| Formula | Space group | System | Theory | Remark | Result | experiment |
|---|---|---|---|---|---|---|
| cadmium chloride (CdCl2) | R-3m | on the lattice of CdBr2 | PBE+D3(BJ) | - | polycrystalline shear modulus in the Voigt-Reuss-Hill approximation 4.04 GPa; isotropic Young's modulus in the Voigt–Reuss–Hill (VRH) scheme 9.78 GPa; single-crystal elastic constant C11 36.25 GPa; single-crystal elastic constant C12 13.84 GPa; single-crystal elastic constant C13 -0.75 GPa | - |
| CoNiGeSi | P21 | -1% biaxial strain in the (001) plane | rev-vdW-DF2 | - | density of states N(E) averaged over approximately EF ± 0.2 eV 0.451 states/eV per atom | - |
| γ-GaSe | R3m | - | PET-OMAD-S+D3(BJ) (machine-learned potential) | - | atomic volume 22.9 A^3/atom | GaSe (P63/mmc): volume 24.24 Å³/atom (diffraction) |
| indium gallium aluminum sulfide (In2GaAlS6) | P-6m2 | - | DFT (PBE) | - | atomic volume 21.5 A^3/atom | - |
| GeBi2Se2Te2 | - | two-dimensional crystal | PW91 | doubtful | WF 4.56 eV | - |
| tantalum tungsten molybdenum phosphide (TaW2MoP4) | Cm | -0.8% biaxial strain in the (001) plane | DFT (PBEsol) | - | theoretical bandgap energy 0.00 eV | - |
| sodium lithium bromide (Na3LiBr4) | P-43m | - | DFT (PBEsol) | - | E_form -1.60 eV atom⁻¹ | - |
| thallium silver selenide (Tl5AgSe3) | P-62m | - | DFT (PBE) | - | atomic volume 32.8 A^3/atom | - |
| lithium gold nickel oxide (Li4AuNiO5) | Cmcm | - | PBE+U | - | E_form -1.54 eV atom⁻¹ | - |
| cubic perovskite CaHfO3 | - | at 12 GPa | r2SCAN meta-GGA | - | atomic volume 12.7 A^3/atom | - |
| tantalum niobium oxide (TaNbO5) | Cm | - | rSCAN | - | harmonic mean of the directional hole effective masses 2.151 m₀ | - |
| LaCuAl3 | I4mm | - | PET-MAD-S 1.6 (machine-learned potential) | without LO-TO splitting | highest phonon wavenumber at q = 0 (without LO–TO splitting) 305 cm-1 | - |
| Li3AsO4 | Pmn21 | +1% biaxial strain in the (001) plane | HSE06@PBE | - | theoretical bandgap energy 6.00 eV | - |
| hafnium tin oxide (HfSnO4) | P-4m2 | - | DFT (PBEsol) | - | atomic volume 11.2 A^3/atom | - |
| Co-Ag-Al compound CoAgAl2 | P4/mmm | +2% uniaxial strain along [001], other dimensions held | DFT (PBEsol) | - | lowest zone-center optical phonon frequency (negative if imaginary) 81.97 cm-1 | - |
| zirconium vanadium tungsten carbide (ZrVWC2) | R3m | +2.4% biaxial strain in the (0001) plane | vdW-DF-cx | doubtful: the k-mesh, or the interpolation on it, may be too coarse | density of states N(E) averaged over approximately EF ± 0.2 eV 0.313 states/eV per atom | - |
| Ge3Si3C | Cm | - | PET-MAD-S 1.6 (machine-learned potential) | - | lowest zone-center optical phonon frequency (negative if imaginary) 77.48 cm-1 | - |
| Rb4SnS4 | P-43m | on the lattice of Cs4SnS4 | DFT (PBE) | - | mean nearest-neighbour distance 2.880 Å; average Rb-site bond length (7 nearest neighbors) 3.617 Å | - |
| yttrium platinum antimonide (YPt2Sb2) | I4/mmm | - | PW91 | - | theoretical bandgap energy 0.00 eV | - |
| Lu2FeCo3 | P63/mmc | - | DFT (PBE) | - | net magnetic moment μ 0.78 μ_B/atom | - |
| InB3N4 | Imm2 | - | PET-MAD-S 1.6+D3(BJ) (machine-learned potential) | without LO-TO splitting | highest phonon wavenumber at q = 0 (without LO–TO splitting) 1661 cm-1 | - |
| InGa6AlN8 | Cm | +3% uniaxial strain along [100], other dimensions held | HSE06@PBE | - | theoretical bandgap energy 2.43 eV | - |
| sodium lithium zinc sulfide (Na3LiZn2S4) | Imm2 | at 20 GPa | SevenNet-0 (machine-learned potential) | - | atomic volume 14.8 A^3/atom | - |
| Ga2AsCl | Pmn21 | +1% biaxial strain in the (001) plane | PET-MAD-S 1.6 (machine-learned potential) | - | lowest zone-center optical phonon frequency (negative if imaginary) 43.33 cm-1 | - |